At the r2SCAN level, Ca2PdGa6 [C2/m, No. 12] shows an E_f of -0.51 eV per atom.
At the r2SCAN+U level, NiScGaO4 [Imma, No. 74] shows a B0 of 194 GPa.
At the HSE06 level, GdPtCrO6 [P-31c, No. 163] shows a computed lowest direct bandgap of 0.97 eV.
According to r2SCAN, YCo12 [I4/mmm, No. 139] has a mean Y Bader volume of 13.6 Å3 and a mean Co Bader volume of 12.0 Å3.
At the r2SCAN level, Cs2PbHgO4 [C2, No. 5] shows an EFG Vzz (Pb) of -44.3 ×10²¹ V/m² and an asymmetry parameter η of the Pb EFG tensor of 0.25.
At the r2SCAN level, Ru2AgZn9 [P4/mmm, No. 123] shows an electronic density of states at the Fermi level N(EF) of 0.32 per eV per atom.
At the r2SCAN level, AuCrS2 [R3m, No. 160] shows an average Au Bader charge of 0.25 e, an average Cr Bader charge of 1.39 e and an average S Bader charge of -0.82 e.
Measurements on Ti (P63/mmc) find a longitudinal speed of sound of 6100 m/s (298 K) and a mean speed of sound of 3.499 km/s (Debye average of CRC Handbook measured speeds). Measurements on Ti (phase not stated) find a transverse speed of sound of 3125 m/s, or 3.125 km/s (polycrystal, 293 K, isotropic, unbounded solid) and a Debye temperature of 420 K (low temperature limit). According to r2SCAN, omega-phase titanium (remark: metallic, and in good metals electrons carry most of the heat) has a Wiedemann–Franz electronic thermal conductivity at room temperature of 13 W/m·K, a ratio of bulk modulus to shear modulus of 1.69, a speed of sound (longitudinal) of 6.75 km s⁻¹, a shear-wave speed cs of 3.88 km s⁻¹, an average sound velocity of 4.31 km s⁻¹, a TD of 499 K and a κph,min of 1.2 W/m·K.
At the HSE06 with spin–orbit coupling level, BiSiTe3 [P-31m, No. 162] shows a smallest eigenvalue of the electron effective-mass tensor of 0.10 m0, an electron effective mass along the heaviest direction of 0.55 m0, a me* (DOS) of 0.15 m0, a Nc at room temperature of 1.5e+18 per cm³, a hole effective mass mp* of 0.39 m0 and a smallest principal hole effective mass of 0.34 m0.
According to r2SCAN, PdUSe3 [Pnma] has a magnetic moment of 0.40 μB/atom.
At the r2SCAN level, LaYPd2In4 [Amm2, No. 38] shows an interband contribution to ε2 at 0.5 eV of 51, an interband contribution to ε2 at 0.75 eV of 45, an interband contribution to ε2 at 1 eV of 25, an interband contribution to ε2 at 1.25 eV of 23, an interband contribution to ε2 at 1.5 eV of 25 and an interband contribution to ε2 at 2 eV of 21.
According to r2SCAN+rVV10, C24H16HgMn2N4S6Sb2 [P-1] has a N 2p orbital occupancy per atom of 3.3, a band center ε_2p − E_VBM of occupied N states of -5.65 eV, a H 1s orbital occupancy per atom of 0.6, a band center ε_1s − E_VBM of occupied H states of -7.28 eV, a Mn 3d orbital occupancy per atom of 5.3 and a band center ε_3d − E_VBM of occupied Mn states of -2.30 eV.